Sc₂TeSe₂ (Fddd, no. 70) / r²SCAN+rVV10 / pressure derivative of the average refractive index (dn/dP): 35.32 10⁻³ per GPa / highest photoelastic stress coefficient: 25.5 per TPa / maximum acousto-optic figure of merit M_2 for longitudinal waves: 108.64 10⁻¹⁵ s³/kg / Brillouin figure (n⁷p²/ρv)_max: 3539.1 10⁻⁹ m² s/kg
In₃AlO₆ (R3̄, no. 148) / DD-r²SCANH with spin-orbit coupling / DD-r2SCANH minimum direct gap minus fundamental gap: 0.15 eV
(011̄2) Pd₄Cu₃Al₂ surface (P3̄m1, no. 164) / DFT-r2SCAN / surface formation energy: 1.7 J/m^2
CdAsP (I212121) / G0W0@r²SCAN (with r²SCAN's spin-orbit coupling added) / calculated lowest direct energy gap at the G0W0 level including spin–orbit interaction: 1.80 eV / calculated G0W0+SOC direct–fundamental gap difference: 0.62 eV
Ti₃O₂ (R3̄c, no. 167) / DFT-r2SCAN / ΔE_f: -2.3 eV atom⁻¹
TiSn2O6 (P42/mnm) / DFT-HSE06 / calculated min. direct gap: 3.58 eV / ρ: 6.15 g/cm3 / formation energy ΔE_cp relative to the most competing phases: 39 meV/atom
MgMo₂O₇ (Pa3̄, no. 205) / r²SCAN+U / ion-clamped dielectric constant: 2.74 / lowest optic-mode frequency ω_opt,min: 48 1/cm / wavenumber of the highest vibrational mode at the Brillouin zone center with TO–LO splitting: 1015 1/cm / largest principal refractive index: 1.66 / maximum principal value of the molybdenum Born effective charge tensor: 4.23 e
Ti₃Zn₂Ga (Cmmm, no. 65) / DFT-PBEsol / bulk modulus B_0: 126 GPa
Fe2MoAl (Fm-3m) / Meep, on r²SCAN / dense L/S contrast of the mask: 94.7 % / reticle-induced offset in best focus between two pitches: 7.9 nm
KGa₃ (I4̄m2, no. 119) / DFT-r2SCAN / ΔE_f: -0.2 eV atom⁻¹
Y₂O₂Se (P3̄m1, no. 164) / DFT-r2SCAN / high-frequency dielectric constant ε_∞ (r2SCAN): 5.08
(001) La₂Sn₃Bi₃ surface (Pmmm, no. 47) / r²SCAN+rVV10 / surface formation energy: 0.6 J/m^2
La₃Zn₄Ga₄ (Immm, no. 71) / DFT-r2SCAN / ρ: 6.61 g/cm3 / formation energy ΔE_cp relative to the most competing phases: 18 meV/atom / cohesion energy: 3.24 eV atom⁻¹ / N(E_F): 0.52 per eV per atom
Bi₃ScO₆ (R3̄, no. 148) / the Bethe-Salpeter equation (on r²SCAN's bands) / BSE binding energy of the lowest singlet exciton: 0.366 eV / singlet–triplet energy gap ΔE_ST: 104.2 meV / first bright exciton's oscillator strength in its most strongly absorbed polarisation: 1.8 per nm³ / total oscillator strength of the lowest bright exciton: 1.23 per nm³ / energy difference ΔE between the first non-dark singlet state and the lowest singlet state: 0.000 meV / energy of the first bright exciton relative to the lowest singlet exciton: 0.000 meV
Y₃Te₂ (R3̄m, no. 166) / DFT-r2SCAN / root-mean-square Fermi speed ⟨v_F²⟩^(1/2): 2.80 10⁵ m/s / plasma energy along the a direction: 1.98 eV / ħω_p,b: 1.98 eV / ω_p,c: 1.77 eV
Cu₂GaBS₄ (I4̄, no. 82) / AMSET without the carriers' screening of phonons (r²SCAN's bands fitted to HSE06's, with spin-orbit coupling) / fraction of electron scattering due to polar phonons in the pure crystal at 600 K: 93 % / AMSET n-type PF_best/PF_worst at 600 K and the optimal doping for the best axis: 1.2 / n-type PF_max at 600 K (AMSET, best axis): 26.6 μW/(cm K²) / electrical conductivity σ calculated with AMSET for 10¹⁹ cm⁻³ electron doping at 600 K: 62 S/cm / electron mobility at n = 10¹⁹ cm⁻³ and 600 K (AMSET): 39 cm²/Vs
SmZrSn (P4/nmm, no. 129) / DFT-r2SCAN / C*: 3 / L* value: 75.6 / CIELAB red–green component: -1 / CIE b*: 2 / minimum ħω_p over polarizations: 1.27 eV / ratio of the two largest principal plasma energies (smaller/larger): 0.62
stannite Cu2CdSiTe4 (I-42m) / HSEsol / total magnetic moment per atom: 0.0 μB per atom
YbMg₂Bi₂ (P3̄m1, no. 164) / DFT-HSE06 / calculated bandgap energy: 0.8 eV; vs observed: band gap 0.2 eV (powder, thermal gap from Arrhenius fit of intrinsic resistivity)
CaNi₂Al (P6₃/mmc, no. 194) / DFT-r2SCAN / rigidity modulus: 34 GPa / Young's modulus (Y): 87 GPa
MgHgTe₂ (I4̄2d, no. 122), carriers: holes / full matrix elements in PBEsol, on HSE06's bands / μ_p (full-matrix-element calculation): 57 cm²/Vs
cubic perovskite KUO₃ / r²SCAN+U / bulk modulus B_0: 146 GPa
Ba₂NdAlO₅ (P2₁, no. 4) / r²SCAN+rVV10 / ρ: 5.89 g/cm3 / formation energy ΔE_cp relative to the most competing phases: 13 meV/atom
Ti₄CN₃ (R3̄m, no. 166) / r²SCAN, for the best-conducting or the mean polarisation (remark: above a zero of ε1 at 2.12 eV that is too damped to count) / lowest plasmon energy ħω_p (highest-conductivity or averaged polarization): 12.52 eV
aluminate sodalite Ca₄Al₆O₁₂Te / DFT-r2SCAN / volume per atom: 17 Å^3/atom
Sb₄Se₃S₃ (P2₁/m, no. 11) / r²SCAN+rVV10 / volume per atom: 26 Å^3/atom
Gd₃InO₆ (Ia3̄, no. 206) / r²SCAN+rVV10 / largest site-resolved magnetic moment: 6.85 Bohr magnetons / spontaneous magnetization: 0.00 T / FM stabilisation energy against the most favourable competing order: -5 meV per magnetic atom
cubic GaP / DFT-r2SCAN / volume per atom: 20 Å^3/atom; vs observed: volume 20.24 Å³/atom (diffraction)
Bi2TiO5 (Cmc21) / DFT-r2SCAN / calculated bandgap energy: 3.1 eV
V₂AlC MAX phase (P6₃/mmc, no. 194) / DFT-r2SCAN / electrical resistivity of a square nanowire 8 nm wide at 300 K (r2SCAN, with any SOC correction): 22.0 μΩ cm / Drude transport lifetime τ_tr at T = 300 K: 15.6 fs / electrical resistivity due to phonon scattering at 77 K in the Ziman approximation, using r2SCAN with any correction for spin-orbit interaction: 1.08 μΩ cm / plasma energy ħω_p (r2SCAN): 4.11 eV / d ln ρ_e-ph/dT at T = 300 K (r2SCAN, SOC-corrected where applicable): 0.458 % per K / r2SCAN electrical resistivity anisotropy ratio (max/min, including any SOC correction): 4.44
Ag₃Sn₂Si₃P₆ (I4̄3m, no. 217) / DFT-r2SCAN / volume per atom: 20 Å^3/atom; vs observed: volume 19.60 Å³/atom (diffraction)
Ho₂MgTiO₆ (P2₁/c, no. 14) / DFT-r2SCAN (remark: 4f levels left out) / calculated min. direct gap: 3.89 eV